CdSiPBi (I212121) (+1.2% uniaxial strain along [010]) was studied in CAM-B3LYP, where its mean atomic volume equals 26.9 Å3/atom.
Within r2SCAN, AgF (P63/mmc) (+1.2% (0001) biaxial strain) is found to have a mean atomic volume of 14.3 Å3/atom. When unstrained AgF (Fm-3m) is measured, the volume is 14.89 Å³/atom (diffraction).
Within LDA, AsSeCl (C2/m) (pressurized to 4 GPa) (remark: without LO-TO splitting) is found to have a highest phonon wavenumber at q = 0 (without LO–TO splitting) of 300 cm-1.
La2AgPt5Al4 (Cmmm) was studied in rSCAN, where its calculated bandgap energy equals 0.00 eV.
Within PBEsol+DMFT, HfTiMoPt (P4mm) is found to have a long-time d-shell moment in the paramagnet (maximum over sites) of 0.118 Bohr magnetons, a largest instantaneous d-electron local moment of 1.730 Bohr magnetons and a quasiparticle mass enhancement of 1.103.
Within PET-OMAD-S (machine-learned potential), CuCNS (P63mc) (shear strain of +3.6% between the [0001] and [1-100] directions) is found to have a strain energy of 0.567 meV per atom and a tangential stress of 0.305 GPa.
Within HSE06, RuCoNi2Si8 (P4/mmm) is found to have a calculated bandgap energy of 0.00 eV.
InGaI6 (C2) (on the lattice of InGaAt6) was studied in optB88-vdW, where its calculated minimum direct band gap equals 1.135 eV.
Within MACE-MPA-0 (machine-learned potential), CrB-type YGe is found to have a highest zone-center phonon frequency of the computed cell of 190.0 cm-1.
Within PBEsol, NaLi2YP2 (P-3m1) is found to have a mean atomic volume of 17.2 Å3/atom.
Within r2SCAN, BaNiZnF6 (P312) is found to have a formation energy per atom of -3.01 eV/atom.
Within PBEsol, SiGe3 (Imm2) is found to have a highest zone-center phonon frequency of the computed cell of 388.0 cm-1 and an enthalpy of mixing ΔH_mix with respect to pure P63/mmc silicon and P63/mmc germanium of 8.685 meV per atom.
Within PET-MAD-S 1.6 (machine-learned potential), TlAlPAs (P-4m2) is found to have a mean atomic volume of 25.1 Å3/atom.
Cu2Ag2SnSb (P4mm) was studied in r2SCAN, where its density ρ equals 8.860 g/cm^3, its mean NN distance equals 2.654 Å, its lattice parameter a equals 4.061 Å, its c equals 6.630 Å and its mean Cu-site bond distance (CN = 9) equals 2.801 Å.
Rb2MnCl4Br2 (I4/mmm) was studied in PBEsol, where its net spin moment equals 0.33 Bohr magnetons per atom.
Cs2Rb2OBr2 (I4/mmm) was studied in r2SCAN, where its formation energy per atom equals -1.70 eV/atom.